Computed values

* TlSbF4 (No. 5), +1% biaxial strain parallel to (001): DFT-r2SCAN (remark: without LO-TO splitting) top zone-centre optical mode 516 1/cm
* Na3SbS4 (No. 215): PET-OMAD-S (machine-learned potential) (remark: without LO-TO splitting) top zone-centre optical mode 374 1/cm
* K2PtSe2 (No. 71): DFT-PBEsol (remark: without LO-TO splitting) top zone-centre optical mode 221 1/cm
* Cu2SnS3 (No. 9), at p = 3 GPa: DFT-r2SCAN (remark: without LO-TO splitting) top zone-centre optical mode 371 1/cm
* CoPt8 (No. 139), at p = 15 GPa: MEAM (force field) (remark: without LO-TO splitting) top zone-centre optical mode 209 1/cm
* NbOCl2Br (No. 12): r²SCAN+D3(BJ) (remark: without LO-TO splitting) top zone-centre optical mode 410 1/cm
* Cs3H2F (Immm), at 1.5 GPa: DFT-PBEsol (remark: without LO-TO splitting) top zone-centre optical mode 685 1/cm
* CoAuCu (No. 156): MACE-MPA-0 (machine-learned potential) (remark: without LO-TO splitting) top zone-centre optical mode 219 1/cm
* palmierite-type Ba3Nb2O8 (No. 166), -1% biaxial strain parallel to (10-10): DFT-PBEsol (remark: without LO-TO splitting) top zone-centre optical mode 855 1/cm
* PbZnS2 (Pmn21), at 4 GPa: rVV10 (remark: without LO-TO splitting) top zone-centre optical mode 335 1/cm
* NiAs-type TiS: PET-OMat-S (machine-learned potential) (remark: without LO-TO splitting) top zone-centre optical mode 366 1/cm
* Al3GaSi2O10 (No. 34): DFT-PBEsol (remark: without LO-TO splitting) top zone-centre optical mode 1068 1/cm
* MgZnSi2Sb3P (No. 1), +1.6% uniaxial deformation along [001]: DFT-PBEsol (remark: without LO-TO splitting) top zone-centre optical mode 419 1/cm
* Ga3AlPAs3 (No. 38), -0.75% biaxial strain parallel to (001): DFT-r2SCAN (remark: without LO-TO splitting) top zone-centre optical mode 386 1/cm
* Mg2ZnC3N6 (No. 12), at p = 16 GPa: DFT-PBEsol (remark: without LO-TO splitting) top zone-centre optical mode 2185 1/cm
* SrCa2Se3 (No. 164): DFT-r2SCAN (remark: without LO-TO splitting) top zone-centre optical mode 253 1/cm
* InAl4N2P3 (R3m), +3% biaxial strain in the (10-10) plane: DFT-r2SCAN (remark: without LO-TO splitting) top zone-centre optical mode 684 1/cm
* Ar (Pm-3n), at 6 GPa: DFT (LDA) (remark: without LO-TO splitting) top zone-centre optical mode 284 1/cm
* V3Zn (Pm-3n), on the lattice of V3Au: MACE-MPA-0 (machine-learned potential) (remark: without LO-TO splitting) top zone-centre optical mode 148 1/cm
* La2AgGa3 (No. 156): DFT-PBEsol (remark: without LO-TO splitting) top zone-centre optical mode 187 1/cm
* dolomite CaMgC2O6 (R-3): PET-OMat-S (machine-learned potential) (remark: without LO-TO splitting) top zone-centre optical mode 1415 1/cm [experimental value: highest zone-centre phonon 1441 cm⁻¹ (295 K, Raman)]
* Ga3P2Sb (P-4m2), on the lattice of Al3P2Sb: DFT-PBEsol (remark: without LO-TO splitting) top zone-centre optical mode 349 1/cm [experimental value: Ga3P2Sb (alloy, F-43m): highest zone-centre phonon 335 cm⁻¹ (film, Raman scattering)]
* PdF2-type MgF2, at p = 4 GPa: DFT-PBEsol (remark: without LO-TO splitting) top zone-centre optical mode 482 1/cm [experimental value: MgF2 (P42/mnm) at ambient pressure: highest zone-centre phonon 515 cm⁻¹ (polarized Raman scattering at room temperature)]
* MnNi2Al (Fm-3m): HISS (remark: without LO-TO splitting) top zone-centre optical mode 307 1/cm